First-principles data

Q: What does PET-OMat-S (machine-learned potential) give for PdInSn (space group P63mc, hexagonal)?
A: The lowest optical phonon frequency at Γ (imaginary shown as negative) is 45.98 1/cm.

Task: estimate the PET-OMat-S (machine-learned potential) result for Ti2IrNi3 (space group R-3m, rhombohedral).
Answer: lowest optical phonon frequency at Γ (imaginary shown as negative) -55.89 1/cm

Q: What does r²SCAN give for KSc2NbO6 (space group R3, rhombohedral) (at the lattice parameters of KLu2NbO6)?
A: The lowest optical phonon frequency at Γ (imaginary shown as negative) is 93.71 1/cm, the mean clamped-ion dielectric constant is 4.141, the polarization-averaged long-wavelength refractive index is 2.035 and the birefringence Δn (ne − no) is -0.079.

Task: estimate the MACE-MPA-0 (machine-learned potential) result for ZnCdSn2P3As (space group P1, triclinic) (ε_biax = +2% in the (001) plane).
Answer: lowest optical phonon frequency at Γ (imaginary shown as negative) 60.40 1/cm

Task: estimate the r²SCAN result for Sn3Si6C (space group Imm2, orthorhombic) (under biaxial strain of +3% in the (001) plane, other dimensions fixed).
Answer: lowest optical phonon frequency at Γ (imaginary shown as negative) -169.2 1/cm

Task: estimate the r²SCAN result for TiRh5 (space group Cmmm) (+2% uniaxial strain along [001], other dimensions held).
Answer: lowest optical phonon frequency at Γ (imaginary shown as negative) 123.1 1/cm

Task: estimate the GGA-PBEsol result for SnSi3 (space group P-6m2, hexagonal).
Answer: lowest optical phonon frequency at Γ (imaginary shown as negative) 46.65 1/cm, lattice thermal conductivity (κxx + κyy + κzz)/3 at 300 K 31.95 W/(m·K), κph(300 K) perpendicular to the c axis 38.38 W/(m·K), lattice thermal conductivity κL along c at 300 K 19.10 W/(m·K) and average lattice thermal conductivity of the isotopically pure crystal at 300 K 34.66 W/(m·K)

Q: What does r²SCAN give for SrRuIrSe6 (space group P312, trigonal)?
A: The lowest optical phonon frequency at Γ (imaginary shown as negative) is -46.15 1/cm.

Task: estimate the PET-OMat-S (machine-learned potential) result for SrAg2GeS4 (space group I222, orthorhombic).
Answer: lowest optical phonon frequency at Γ (imaginary shown as negative) 51.05 1/cm, lattice thermal conductivity (κxx + κyy + κzz)/3 at 300 K 0.538 W/(m·K) and average lattice thermal conductivity of the isotopically pure crystal at 300 K 0.540 W/(m·K)

Q: What does GGA-PBEsol give for ZrNi5 (space group Cmmm, orthorhombic) (under uniaxial strain of -0.8% in the [010] direction)?
A: The lowest optical phonon frequency at Γ (imaginary shown as negative) is 136.2 1/cm.

Task: estimate the HSE result for rhombohedral nickel subsulphide.
Answer: lowest optical phonon frequency at Γ (imaginary shown as negative) 186.3 1/cm

Task: estimate the r²SCAN result for Ti3MoSi2 (space group Fmm2) (+2% uniaxial strain along [010]).
Answer: lowest optical phonon frequency at Γ (imaginary shown as negative) 165.0 1/cm

Task: estimate the GGA-PBEsol result for SrGeS2 (space group R-3m, rhombohedral).
Answer: lowest optical phonon frequency at Γ (imaginary shown as negative) 24.40 1/cm, mean clamped-ion dielectric constant 8.835 and polarization-averaged long-wavelength refractive index 2.973

Q: What does PET-MAD-S 1.6 (machine-learned potential) give for Sc4As3S (space group Cmmm, orthorhombic) (ε_biax = +1% in the (001) plane)?
A: The lowest optical phonon frequency at Γ (imaginary shown as negative) is 99.62 1/cm.

Q: What does r²SCAN give for NaLi2PBr6 (space group R-3)?
A: The lowest optical phonon frequency at Γ (imaginary shown as negative) is 65.27 1/cm, the mean clamped-ion dielectric constant is 3.916, the polarization-averaged long-wavelength refractive index is 1.979 and the birefringence Δn (ne − no) is -0.207.

Task: estimate the optPBE-vdW result for In2Ga2PAs3 (space group R3m).
Answer: lowest optical phonon frequency at Γ (imaginary shown as negative) 37.90 1/cm

Q: What does HSE give for ScZr2Zn (space group I-4m2, tetragonal)?
A: The lowest optical phonon frequency at Γ (imaginary shown as negative) is -71.47 1/cm.

Task: estimate the GGA-PBEsol result for CaCdOSe (space group P63mc, hexagonal).
Answer: lowest optical phonon frequency at Γ (imaginary shown as negative) 44.61 1/cm

Task: estimate the SevenNet-l3i5 (machine-learned potential) result for MnFeInGa (space group Pmmm) (-3% biaxial strain in the (010) plane) (remark: doubtful: it relaxed to a cell whose proportions differ from the given one's by over 8%).
Answer: lowest optical phonon frequency at Γ (imaginary shown as negative) 82.29 1/cm

Q: What does HSE06+D3 give for γ-InSe (space group R3m) (+3% shear strain between [1-100] and [0001])?
A: The lowest optical phonon frequency at Γ (imaginary shown as negative) is 39.39 1/cm.

Q: What does HSE give for Sc6SiGeC2 (space group Fm-3m, cubic) (ε_biax = +1.6% in the (001) plane)?
A: The lowest optical phonon frequency at Γ (imaginary shown as negative) is 80.56 1/cm.

Task: estimate the r²SCAN result for niobium oxide phosphate (space group P4/nmm, tetragonal) (ε_biax = +1.6% in the (100) plane).
Answer: lowest optical phonon frequency at Γ (imaginary shown as negative) 52.53 1/cm

Task: estimate the HSE result for Sc2PbSb (space group R-3m, rhombohedral).
Answer: lowest optical phonon frequency at Γ (imaginary shown as negative) 87.60 1/cm

Task: estimate the PET-MAD-S 1.6 (machine-learned potential) result for Ca2HgSSe2 (space group Cmc21, orthorhombic).
Answer: lowest optical phonon frequency at Γ (imaginary shown as negative) 33.53 1/cm

Task: estimate the r²SCAN result for Zr2CoNi (space group P21/m, monoclinic) (at p = 4 GPa).
Answer: lowest optical phonon frequency at Γ (imaginary shown as negative) 94.98 1/cm

Task: estimate the GGA-PBEsol result for La2Zr2O5Se2 (space group I4/mmm, tetragonal) (at p = 6 GPa).
Answer: lowest optical phonon frequency at Γ (imaginary shown as negative) 48.20 1/cm

Task: estimate the HSE result for Rb5CuSbAs (space group R3m, rhombohedral) (at the lattice parameters of Cs5CuSbAs).
Answer: lowest optical phonon frequency at Γ (imaginary shown as negative) 23.24 1/cm

Task: estimate the GGA-PBEsol result for NiBi2 (space group C2/m, monoclinic) (at p = 1.5 GPa).
Answer: lowest optical phonon frequency at Γ (imaginary shown as negative) 59.79 1/cm

Q: What does HSE give for SrAgSn (space group P63/mmc, hexagonal)?
A: The lowest optical phonon frequency at Γ (imaginary shown as negative) is 29.22 1/cm.

Q: What does GGA-PBEsol give for Sr2ThLi2Se5 (space group C2/m, monoclinic)?
A: The lowest optical phonon frequency at Γ (imaginary shown as negative) is 56.97 1/cm, the mean clamped-ion dielectric constant is 6.307 and the polarization-averaged long-wavelength refractive index is 2.511.

Task: estimate the r²SCAN result for CuAgGa2S2Se2 (space group P1, triclinic).
Answer: lowest optical phonon frequency at Γ (imaginary shown as negative) 48.07 1/cm

Task: estimate the r²SCAN+rVV10 result for α-molybdenum(IV) telluride (ε_biax = -2% in the (0001) plane).
Answer: lowest optical phonon frequency at Γ (imaginary shown as negative) 23.92 1/cm, lattice thermal conductivity (κxx + κyy + κzz)/3 at 300 K 18.76 W/(m·K), κph(300 K) perpendicular to the c axis 26.88 W/(m·K), lattice thermal conductivity κL along c at 300 K 2.516 W/(m·K) and average lattice thermal conductivity of the isotopically pure crystal at 300 K 20.03 W/(m·K)
Measurements on unstrained MoTe2 (P63/mmc) find a thermal conductivity of 19 W/(m K) (single crystal, in the basal plane, 300 K, beam-offset TDTR) and a thermal conductivity of 2.5 W/(m K) (single crystal, along c, 300 K, TDTR).